Computed values

- wurtzite aluminum nitride (space group #186), +3.38% shear strain between [1-100] and [0001]: DFT-PBEsol static dielectric constant 8.6; vs measured: unstrained AlN (wurtzite, P63mc): static permittivity 9.14 (quoted from earlier experiment)
- w-boron nitride (space group #186), +0.75% biaxial strain in the (0001) plane: PBE+D3(BJ) static dielectric constant 6.9; vs measured: unstrained BN (phase not stated): static permittivity 7.1 (298 K, from infrared measurement)
- alpha-zirconium nitride bromide, on the lattice of ZrNI: PBE+D3(BJ) static dielectric constant 17.8
- InVO4 (space group I41/a), on the lattice of YVO4: DFT-PBEsol static dielectric constant 26.7
- Cd2GeSiO6 (space group #146): DFT-PBEsol static dielectric constant 13.1
- GaAlPAs (space group P3m1), +0.5% biaxial strain in the (0001) plane: DFT-PBEsol (remark: doubtful) static dielectric constant 12.6
- BaPbTi2O6 (space group #107): DFT-PBE static dielectric constant 39.5
- HfSiO4 (hafnium silicate) (space group #216), +2% biaxial strain in the (001) plane: DFT-PBE static dielectric constant 3.9; vs measured: unstrained HfSiO4 (amorphous): static permittivity 15
- Mg2ZnO3 (space group #164): RPBE+D4 static dielectric constant 15.0
- GaAl2P3 (space group #156), on the lattice of GaAl2As3: DFT-PBE (remark: doubtful) static dielectric constant 12.8
- ZrSi2N4 (space group #160), +1.2% biaxial strain in the (0001) plane: DFT-PBEsol static dielectric constant 29.1
- wurtzite lithium fluoride, +2% biaxial strain in the (11-20) plane: DFT-PBEsol static dielectric constant 4.5; vs measured: unstrained LiF (Fm-3m): static permittivity 9.2 (bulk)